Computed values

Task: estimate the LDA (VWN) result for GeInSb₃S₇ [P3m1, no. 156].
Answer: calculated direct band gap 0.481 eV

Q: What does PBEsol give for Co3Ni2Si10 [C2/m] (-3% uniaxial strain along [100])?
A: The density of electronic states g(E) within roughly 0.4 eV on either side of the Fermi level is 0.218 states/eV per atom, the energy relative to the unstrained structure is 9.591 meV per atom and the longitudinal stress in uniaxial tension (+) or compression (−) is -8.271 GPa.

Q: What does LDA give for GaB2N2Sb [P3m1]?
A: The volume per atom is 11 A^3/atom.

Q: What does PBE give for GeZr3O8 [C222]?
A: The formation energy is -2.9 eV atom⁻¹.

Task: estimate the GW (G₀W₀@PBE) result for Ba₂ZrTiO₆ [Fm-3m, no. 225] (pressure: 7.5 GPa).
Answer: calculated bandgap energy 3.8 eV
Experimentally, Ba2ZrTiO6 (alloy, Pm-3m) at ambient pressure has a band gap of 3.3 eV (diffuse reflectance).

Task: estimate the PET-OMAD-S (machine-learned potential) result for hafnium(IV) telluride [Fd-3m, no. 227] (remark: without LO-TO splitting).
Answer: highest optical phonon frequency at Γ 173 cm⁻¹

Task: estimate the PBE result for TiNbTa₂Si₈ [C222, no. 21] (under biaxial strain of -3.6% in the (010) plane).
Answer: calculated bandgap energy 0.0 eV

Q: What does PET-OMat-S (machine-learned potential) give for Ni₂HgSn [P-6m2, no. 187]?
A: The elastic stiffness constant C44 is 47.69 GPa.

Q: What does WC give for Pt4GeSi3 [Pm] (-1.6% uniaxial strain along [010])?
A: The calculated bandgap energy is 0.0 eV.

Q: What does WC give for Zn₅S₃SeTe [Imm2, no. 44] ((001) biaxial strain, ε∥ = -1.5%, ε⊥ = 0)?
A: The calculated bandgap energy is 1.3 eV.

Q: What does PBE+D4 give for CdInTeSe [P4/mmm] (+4.5% uniaxial strain along [110], other dimensions held)?
A: The density of electronic states g(E) within roughly 0.2 eV on either side of the Fermi level is 0.245 states/eV per atom, the average vF is 10.50 10⁵ m/s, the energy relative to the unstrained structure is 15.40 meV per atom and the longitudinal stress in uniaxial tension (+) or compression (−) is 3.719 GPa.

Q: What does PBE give for CoNi₂Cu [R3m, no. 160] (-1.2% strain applied along the [11-20] axis)?
A: The magnetic moment is 0.7 μB/atom.

Task: estimate the AM05 result for MoCrB8 [C2/m] (+1.6% uniaxial strain along [010]).
Answer: calculated bandgap energy 0.0 eV

Q: What does GFN1-xTB (tight binding) give for fluorite-type CoSi2 [Fm-3m] (-0.75% biaxial strain in the (110) plane)?
A: The volume per atom is 14 A^3/atom.
When unstrained CoSi2 (Fm-3m) is measured, the volume is 12.87 Å³/atom (diffraction).

Q: What does LDA give for GeSi₃C₃Sn [Pm, no. 6] ((010) biaxial strain, ε∥ = -2.4%, ε⊥ = 0)?
A: The calculated bandgap energy is 0.0 eV.

Task: estimate the Stillinger-Weber (force field) result for Hg2SSe [Cm] (remark: without LO-TO splitting).
Answer: highest optical phonon frequency at Γ 338 cm⁻¹

Q: What does PBEsol give for ordered Ge₀.₃₇₅Si₀.₆₂₅ [Cm, no. 8] (under biaxial strain of -1.5% in the (100) plane)?
A: The volume per atom is 22 A^3/atom.

Task: estimate the PBEsol result for a sheet of MoO2.
Answer: average two-dimensional elastic modulus E2D 216.4 N/m

Q: What does PBE give for KLiTe [P4/nmm, no. 129]?
A: The volume per atom is 30 A^3/atom.
In the lab, KLiTe (P4/nmm) shows a volume of 30.12 Å³/atom (diffraction).

Q: What does rev-vdW-DF2 give for NbW₂ReS₈ [Pmm2, no. 25]?
A: The density of electronic states g(E) within roughly 0.4 eV on either side of the Fermi level is 0.371 states/eV per atom.

Q: What does r²SCAN+D3(BJ) give for LaAgTa₂O₇ [I-4m2, no. 119] (-3% strain applied along the [110] axis)?
A: The calculated bandgap energy is 1.7 eV.

Q: What does SevenNet-l3i5+D3(BJ) (machine-learned potential) give for ordered Al₀.₇₅In₀.₂₅N [Amm2, no. 38] (Ima2-type ordering)?
A: The formation energy is -1.1 eV atom⁻¹.

Task: estimate the r²SCAN result for In4Se3S [P-6m2] (remark: doubtful: it includes the strain energy of another functional's geometry).
Answer: formation energy -0.7 eV atom⁻¹

Q: What does AM05 give for Ti₃Mn₃InSb [Amm2, no. 38] (under biaxial strain of +0.8% in the (001) plane) (remark: doubtful)?
A: The density of electronic states g(E) within roughly 0.2 eV on either side of the Fermi level is 0.877 states/eV per atom, the electron spin polarization in an energy window around EF is -13.21 % and the largest local magnetic moment (spin contribution) is 2.385 μB.